formula & space group & system & theory & remark & ionization potential [eV] & observed \\
\hline
rhombohedral ordered Ba₂Si₀.₅Ge₀.₅(11-20) surface & #166 & 5.5 Å film & HSE & - & 2.39 & - \\
orthorhombic ordered In₀.₆Ga₀.₄P₀.₂Sb₀.₈(010) surface & #44 & 8.8 Å film & LDA & - & 4.55 & - \\
MoSSe & - & two-dimensional structure & HISS & - & 6.23 & - \\
K₂CaBr₄ & - & slab cut parallel to the (100) plane, about 12 Å thick (on the ordered crystal's own axes) & r²SCAN & - & 6.43 & - \\
trigonal HgGeSe(11-20) surface & #156 & 3.9 Å film & WC & - & 4.81 & - \\
wurtzite MnTe & P63mc & (11-20) surface, 4.4 Å film & LDA & not the ground state & 4.82 & MnTe (P63mc): ionisation energy 5 eV (film, UPS work function plus XPS valence-band maximum) \\
tetragonal Cs₂TiClBr₅(100) surface & #107 & 3.7 Å film & LDA & - & 6.45 & - \\
Ba2MgBi2 & Cmc21 & (110) surface, 14.4 Å film & GGA-PBEsol & - & 2.88 & - \\
monoclinic Rb₂Se₅(010) surface & #12 & 17.0 Å film & MGGAC & - & 4.60 & - \\
Mg2HgZn2Se5 & I-4m2 & (100) surface, 4.1 Å film & SOGGA & - & 5.54 & - \\
Na2UI6 & R-3 & sheet, 1 layer & HSEsol & - & 7.34 & - \\
barite-type KBF₄(100) surface & - & 4.3 Å film & HSE & - & 10.47 & - \\
monoclinic TiWO₅(010) surface & #8 & 7.6 Å film & r²SCAN & - & 7.34 & - \\
orthorhombic Ba₄SbS₂(110) surface & #63 & 8.9 Å film & BEEF-vdW & - & 2.40 & - \\
monoclinic ordered Mg₀.₅Cd₀.₅S₀.₅Se₀.₅(010) surface & #6 & 14.6 Å film & LDA & - & 6.11 & - \\
orthorhombic ordered In₀.₅Al₀.₅As₀.₅Sb₀.₅(110) surface & #31 & 7.5 Å film & SCAN & - & 5.16 & - \\
rhombohedral In₂O₃(11-20) surface & #148 & 11.1 Å film & HSE03 & - & 7.55 & In2O3 (Ia-3): ionisation energy 8.15 eV \\
trigonal Y₂CF₂(11-20) surface & #164 & 9.1 Å film & WC & - & 2.53 & - \\
rhombohedral ordered Ga₀.₈Al₀.₂P₀.₆As₀.₄(11-20) surface & #160 & 7.8 Å film & r²SCAN & - & 5.53 & - \\
monoclinic Ag₂GeS₃(010) surface & #9 & 12.1 Å film & r²SCAN & - & 5.99 & - \\
Pb2Bi2S5 & P-3m1 & sheet, 2 layers & v2-sregTM & - & 6.22 & - \\
orthorhombic TlHgCl₃(010) surface & #62 & 4.3 Å film & GGA-PBEsol & - & 7.03 & - \\
Cs2SCl4Br2 & I4/mmm & (101) surface, 11.9 Å film & HSE & - & 6.52 & - \\
orthorhombic ordered Ge₀.₅Si₀.₅O₂(010) surface & #65 & 15.3 Å film & HSE & - & 8.87 & - \\
SrCa2N2 & P-3m1 & (11-20) surface, 5.9 Å film & r²SCAN & - & 2.87 & - \\
tetragonal Cd₂SPo(110) surface & #122 & 6.7 Å film & GGA-PBEsol & - & 5.22 & - \\
monoclinic Ba₂Cu₂O₃(100) surface & #12 & 6.5 Å film & r²SCAN & - & 3.43 & - \\
rhombohedral RuTlF₆(11-20) surface & #166 & 11.5 Å film & r²SCAN & - & 8.34 & - \\
tetragonal Ba₂Ca₂SbBiS(100) surface & #107 & 10.4 Å film & mBEEF & - & 3.09 & - \\
ordered Hg₀.₇₅Zn₀.₂₅S & - & slab cut parallel to the (010) plane, about 8 Å thick (on the ordered crystal's own axes), with Te for the outermost S & HSE & - & 5.45 & - \\
stishovite (SiO₂) & #136 & (110) slab, 8.9 Å film & HSE & - & 8.96 & SiO2 (amorphous): ionisation energy 9.4 eV \\
CsVI3 & P63/mmc & (10-10) surface, 13.8 Å film & HSE12 & not the ground state & 5.62 & - \\